According to r²SCANh, Ag4PbMg13In2Te20 (I-4) has a calculated SOC-corrected band gap of 0.85 eV, a density of 4.59 g/cm3 and a ΔE vs. competing phases of 31 meV per atom.
At the r2SCAN level, the (100) face of ScAg3Hg2 (C2/m) shows a specific surface energy of 0.97 J/m².
According to r²SCAN+rVV10, Cs12Ag5BiAuTa5Te20Se4 (F222) has a volume per atom of 39.2 A^3/atom.
At the HSE06 level, SrCa2O3 (P-3m1) shows a calculated electronic band gap of 4.97 eV.
According to r2SCAN, SrCoGa6 (P4/mmm) has an E_f of -0.32 eV/atom.
According to r2SCAN, H at an interstitial site (H_i) in YMg2 (Cmcm) (remark: in a cell of 30 atoms) has a binding energy Eb of one inserted H atom of 1.23 eV and a partial atomic volume of a single added H atom of 1.3 Å3.
At the r2SCAN level, Ge2S3 (P21/c) shows a calculated min. direct gap of 2.26 eV.
According to r2SCAN, NiRh3Al5O (P-4m2) has a density of 6.71 g/cm3, a ΔE vs. competing phases of 117 meV per atom, a cohesive energy (E_coh) of 5.46 eV/atom and a density of states at the Fermi level of 0.26 per eV per atom.
According to r2SCAN, Y2Ru2Sn (Immm) has an E_f of -0.50 eV/atom.
At the HSE06+D3 level, BiGaF8 (C2/m) shows a magnetic moment per atom of 0.00 Bohr magnetons per atom.
According to r2SCAN, the (0001) face of Hf2Zr5N8 (R-3m) has a specific surface energy of 0.57 J/m².
At the DD-r²SCANH with spin-orbit coupling level, RbGaH3 (P-62m) shows a lowest direct band-to-band transition energy minus band gap in DD-r2SCANH of 0.46 eV.
According to HSE06 (on a learned potential's structures, which DFT didn't relax again where its forces were small, with any size correction from that potential's own relaxations, and in HSE06's lattice), Mg4Zn2Ni3O9 (Fm-3m) (ion: O, by: vacancy, directions: 1) (remark: here with no correction for the supercell's size) has an O vacancy migration barrier along the lowest-energy path (HSE06) of 2.63 eV.
At the r2SCAN level, Ag3NbSe4 (P-43m) shows a volume per atom of 29.9 A^3/atom.
According to r2SCAN, scheelite-type LuAsO4 has a density of 7.76 g/cm3, a ΔE vs. competing phases of 8 meV per atom and a cohesive energy (E_coh) of 5.67 eV/atom.
At the r2SCAN level, Mn3Si (I-4) shows an E_f of -0.20 eV/atom. When Mn3Si (Fm-3m) is measured, the formation enthalpy is -25.6 kcal/mol (298 K).
According to HSEsol, Mg8Mo16O55Te (P1) has a calculated SOC-corrected band gap of 2.56 eV, a density of 3.59 g/cm3 and a ΔE vs. competing phases of 29 meV per atom.
At the r2SCAN level, NiRhPt2 (P4/mmm) shows a volume per atom of 13.9 A^3/atom.
At the r2SCAN level, ordered CoGe0.3Si0.7 (P2_1) shows a density of 7.61 g/cm3, a ΔE vs. competing phases of 40 meV per atom, a cohesive energy (E_coh) of 4.91 eV/atom and a density of states at the Fermi level of 0.18 per eV per atom.
According to r2SCAN, CaYPt4Si4 (P4mm) has a bulk elastic modulus of 151 GPa.
According to HSE06, NaSr(BF4)(SO4) (Pmmn) has a calculated electronic band gap of 7.14 eV.
At the r2SCAN level, the (0001) face of Zr2N2Te (P6_3/mmc) shows a work function φ of 5.21 eV.
At the HSE06 level, CdZnSeS (Pna21) shows a calculated electronic band gap of 2.25 eV. Experiment gives Cd0.5Zn0.5S0.5Se0.5 (wurtzite, P63mc) a band gap of 2.43 eV (film, 300 K, optical transmission).
At the HSE06 level, Ag2HgSnTe2Se2 (C2) shows a calculated electronic band gap of 0.45 eV.
According to r2SCAN, TlCu4Mg7Al4Se16 (P2) has a density of 4.25 g/cm3, a ΔE vs. competing phases of 53 meV per atom and a cohesive energy (E_coh) of 3.64 eV/atom.
According to r2SCAN, Pd2TiIn (Fm-3m) has a volume per atom of 16.4 A^3/atom.
According to r2SCAN, H at an interstitial site (H_i) in Ga2AlP3 (P3m1) has a binding energy Eb of one inserted H atom of -2.02 eV, a partial atomic volume of a single added H atom of 10.9 Å3 and a change in total cell magnetisation on addition of one hydrogen atom of 1 μB.
At the r2SCAN level, BaAg7FeV7F48 (Cm) shows a volume per atom of 14.2 A^3/atom.
According to r²SCAN+rVV10, Li7BiGa4O12 (Pmn2_1) has a density of 4.65 g/cm3, a ΔE vs. competing phases of 26 meV per atom and a cohesive energy (E_coh) of 4.56 eV/atom.
According to r2SCAN, Sc17Mo3TcO35F (P1) (remark: the magnetic order is undecided) has a maximum on-site magnetic moment of 2.10 μB, a volume magnetization μ0M of 0.05 T and an E(lowest non-FM order) − E(FM) of -12 meV per magnetic atom.
At the r²SCAN+rVV10 level, NiPt2 (P-3m1) (no spin) shows a volume per atom of 13.7 A^3/atom.
At the r2SCAN level, Ni23Pt19 (Cmmm) shows a density of 15.50 g/cm3, a ΔE vs. competing phases of 40 meV per atom, a cohesive energy (E_coh) of 5.20 eV/atom and a density of states at the Fermi level of 1.05 per eV per atom.